Simulation summary

PBEsol run on L10 NiPd finished: volume per atom = 12.6 Å^3/atom
optB88-vdW run on La4InSnGe4 (space group P4/m, tetragonal), neutral Sn on the Ge site, supercell size: 30 atoms finished: DOS near E_F (about ±0.4 eV) = 0.440 states/eV per atom
PBE run on SnSe2 (space group P6222) finished: calculated minimum vertical band gap = 0.176 eV [experiment: SnSe2 (CdI2 type, P-3m1): smallest direct gap 1.62 eV (single crystal, 300 K, forbidden direct transitions, optical absorption edge)]
PBE run on ReRh, thin film exposing the (110) face, approximately 10 Å thick, {100} in cubic notation finished: cell length a = 3.811 Å, lattice constant b = 3.958 Å, average nearest-neighbor distance ⟨d_NN⟩ = 2.614 Å, out-of-plane distance between the outermost atoms = 7.513 Å
PBEsol run on NaBiS2 (space group R-3m) finished: volume per atom = 23.4 Å^3/atom
r2SCAN run on double perovskite Sr2NiMoO6 (space group I4/m, tetragonal) finished: largest atomic spin magnetic moment = 1.693 μ_B [experiment: ordered moment 1.88 μB (for Ni, 20 K, neutron powder diffraction)]
PBEsol run on ScZrCo4 (space group F-43m, cubic), neutral Sc on the Co site, supercell size: 24 atoms finished: DOS near E_F (about ±0.4 eV) = 1.192 states/eV per atom
PBE run on perovskite KMgH3, neutral Mg-site vacancy, supercell size: 40 atoms (remark: doubtful: the moment doesn't fit the electron count, so bands are partly filled on this k-mesh) finished: M_tot per cell = 0.892 μ_B, largest atomic spin magnetic moment = 0.028 μ_B
revPBE run on rock-salt SnP (space group Fm-3m, cubic) finished: DOS near E_F (about ±0.2 eV) = 0.331 states/eV per atom, mean magnitude of the group velocity on the Fermi surface = 13.47 10⁵ m/s
HSE06@PBE run on (100)-oriented HfO2 surface (space group P42/nmc, tetragonal), 12.6 Å thick film finished: VBM depth below vacuum = 6.71 eV
PBE run on PtNiSi2 (space group Pmn21), (100) surface, 3.5 Å film finished: E_vac − E_F = 4.86 eV
PBE+D3(BJ) run on BiSb3SeTe5 (space group Cm, monoclinic), neutral Sb-site vacancy (site 3 of 3), supercell size: 30 atoms (remark: doubtful) finished: M_tot per cell = 0.040 μ_B, largest atomic spin magnetic moment = 0.003 μ_B